{"compound": "Sn2PtIrMn2", "space_group": "P-4m2", "method": "r²SCAN+rVV10", "density of states within about 0.4 eV of the Fermi energy [states/eV per atom]": 0.609, "near-E_F spin polarization [%]": -25.08, "highest spin moment of any atom [μB]": 4.020, "experiment": "MnPt0.5Ir0.5Sn (alloy, cubic half-Heusler, F-43m): ordered moment 3.17 μB (for Mn, 2 K, powder neutron diffraction)"}
{"compound": "InPd9Mg2", "space_group": "P4/mmm", "method": "HSE06", "density of states within about 0.4 eV of the Fermi energy [states/eV per atom]": 0.591}
{"compound": "Pd3Cu4", "space_group": "Fmmm", "method": "r²SCAN", "density of states within about 0.4 eV of the Fermi energy [states/eV per atom]": 0.518}
{"compound": "Zr3S2Te4", "space_group": "P3m1", "method": "TM", "remark": "doubtful", "density of states within about 0.4 eV of the Fermi energy [states/eV per atom]": 0.269}